{"formula": "HfO8Si2Zr", "sg": "I-4m2, No. 119", "xc": "PBE0@PBE", "calculated Eg (direct) [eV]": 8.172}
{"formula": "GaIn3P4", "sg": "P-43m, No. 215", "xc": "B3LYP", "calculated Eg (direct) [eV]": 1.769, "measured": "In0.75Ga0.25P (P63mc): band gap = 1.6 eV (nanostructure, 10 K, photoluminescence assigned to band-to-band emission)"}
{"formula": "2H-SiC", "sg": "P63mc", "case": "started as wurtzite", "xc": "PBE", "calculated Eg (direct) [eV]": 3.945, "measured": "SiC (3C, F-43m): smallest direct gap = 5.8 eV (X5v-X1c critical point transition, assigned with band calculation, reflectivity)"}
{"formula": "w-BN", "sg": "P63mc, No. 186", "xc": "AM05", "calculated Eg (direct) [eV]": 8.219, "measured": "BN (hexagonal (layered), P63/mmc): smallest direct gap = 6.42 eV (film, 300 K, photocurrent excitation spectroscopy)"}
{"formula": "Si clathrate VIII", "case": "+3.6% uniaxial strain along [001], other dimensions held", "xc": "GLLB-SC", "calculated Eg (direct) [eV]": 2.140, "measured": "Si (Fd-3m): smallest direct gap = 3.29 eV (at 300 K, by electroreflectance, on a single crystal)"}
{"formula": "AlInO3", "sg": "R3c, No. 161", "case": "-0.5% biaxial strain in the (10-10) plane", "xc": "LDA", "calculated Eg (direct) [eV]": 2.207}
{"formula": "Al2GaN2Sb", "sg": "P21, No. 4", "xc": "HSE06@PBE", "calculated Eg (direct) [eV]": 1.711}
{"formula": "Bi4SSe5", "case": "two-dimensional crystal", "xc": "PBE", "calculated Eg (direct) [eV]": 1.285}
{"formula": "Al6AsSb5", "sg": "Pm, No. 6", "case": "+1.5% uniaxial strain along [100]", "xc": "HSE06@PBE", "calculated Eg (direct) [eV]": 1.309}
{"formula": "Al2As3Ga", "sg": "Imm2, No. 44", "case": "-2.4% uniaxial strain along [100]", "xc": "optB88-vdW", "calculated Eg (direct) [eV]": 1.307}
{"formula": "YGaAl4N6", "sg": "Cm", "case": "on the lattice of ScGaAl4N6", "xc": "revPBE", "calculated Eg (direct) [eV]": 3.310}
{"formula": "SeSn", "case": "two-dimensional crystal, +4.8% biaxial strain in its plane", "xc": "r2SCAN", "calculated Eg (direct) [eV]": 1.821}
{"formula": "GeWO5", "sg": "I4mm", "xc": "HSE06@PBE", "calculated Eg (direct) [eV]": 4.018}
{"formula": "α-PbO2-type H2Mg", "case": "started as Pbcn", "xc": "LDA", "calculated Eg (direct) [eV]": 3.410}
{"formula": "MgO2Zn", "sg": "P3m1, No. 156", "xc": "GW (G₀W₀@PBE)", "calculated Eg (direct) [eV]": 3.445, "measured": "MgO2Zn (alloy, P63mc): band gap = 4.5 eV (film)"}
{"formula": "Ag2AlInTe4", "sg": "I-4, No. 82", "case": "+1.6% biaxial strain in the (001) plane", "xc": "HSE06@PBE", "calculated Eg (direct) [eV]": 1.340}
{"formula": "ZrTi3O8", "sg": "Cmmm", "case": "+1.5% shear strain between [100] and [010]", "xc": "PBE0", "calculated Eg (direct) [eV]": 4.501}
{"formula": "Al2As3Ga2P", "sg": "Cm, No. 8", "case": "+2% uniaxial strain along [100]", "xc": "PBE", "calculated Eg (direct) [eV]": 1.026}
{"formula": "GeSi2O6", "sg": "C2", "xc": "GW (G₀W₀@PBEsol)", "calculated Eg (direct) [eV]": 7.875}
{"formula": "Al3TeSeS", "case": "sheet", "xc": "r2SCAN", "calculated Eg (direct) [eV]": 2.146}
{"formula": "INa3O", "sg": "Pm-3m, No. 221", "case": "+2.4% biaxial strain in the (001) plane, other dimensions held", "xc": "r2SCAN", "calculated Eg (direct) [eV]": 2.357}
{"formula": "Al2As5BIn2", "sg": "Cm, No. 8", "case": "-3% biaxial strain in the (001) plane", "xc": "HSE06@PBE", "calculated Eg (direct) [eV]": 1.111}
{"formula": "BaPI", "sg": "Cc", "case": "+2.4% biaxial strain in the (010) plane", "xc": "PW91", "remark": "doubtful: the gap is so narrow that the bands may be crossed or inverted", "calculated Eg (direct) [eV]": 0.147}
{"formula": "HfS4Sn", "sg": "P-3m1, No. 164", "case": "on the lattice of HfSnSe4", "xc": "PBE+D3(BJ)", "calculated Eg (direct) [eV]": 1.752}